First-principles data

WTiHfC$_3$ (space group Imm2) was studied in r2SCAN, where its volume equals 10.9 A^3/atom.
Within HSE06, AlGaAgNaO$_4$ (space group Pc) is found to have a volume of 13.1 A^3/atom.
BN (space group Fmm2) was studied in r2SCAN+D4, where its volume equals 9.0 A^3/atom. In experiments on BN (F-43m), the volume is 5.91 Å³/atom (diffraction).
Within r2SCAN+rVV10, Pr$_2$SeS$_2$ (space group Pnma) is found to have a volume of 25.1 A^3/atom.
Tb6YTe8 (space group Fm-3m) was studied in r2SCAN+rVV10, where its volume equals 30.6 A^3/atom.
Li3Ba3Lu2BiO9 (space group C2221) was studied in r2SCAN, where its volume equals 14.6 A^3/atom.
Sn$_2$NaAs$_2$ (space group R$\bar{3}$m) was studied in r2SCAN, where its volume equals 26.0 A^3/atom. When it is measured, the volume is 25.55 Å³/atom (diffraction).
MnCu4Sn (space group F-43m) was studied in r2SCAN, where its volume equals 13.8 A^3/atom.